Simulation summary

[PET-OMat-S (machine-learned potential)] Cd₅SSeTe₃ (Cm): V/N = 32.7 Å³/atom
[HSE] MnRhTe (F4̄3m), (1 1 0)-oriented surface, 10.7 Å thick: net spin moment = 1.37 μ_B/atom
[GGA-PBEsol] RbAuZnS₂ (C2/m), arsenic on the sulfur site, 1 out of 12: ΔE_sub = 2.05 eV
[GLLB-SC] CdGeBr₄ (C2/m): me* = 0.49 m_e
[HSE] α-rubidium telluride (Pnma), (0 1 0)-oriented surface, 11.0 Å thick: CBM depth below vacuum = 1.43 eV [experiment: Rb2Te (phase not stated): electron affinity 0.5 eV]
[PBE0-1/3] ZnMoO4 (P2/c): calculated largest Eg near the Fermi energy = 5.283 eV, calculated E_gap (HOMO-LUMO) = 5.283 eV [experiment: optical gap 3.17 eV (at an unstated temperature, by optical absorption, on a powder of microcrystals)]
[DFT-LDA] scandium monogermanide (ScGe), (001) thin film, thickness ≈ 10 Å, Y substituted for the outermost Sc: calculated band gap Eg = 0.00 eV
[r²SCAN+SOC] HgIn₂PbCl₄ (C2/m) (remark: doubtful: it includes the strain energy of another functional's geometry): ΔHf = -0.93 eV atom⁻¹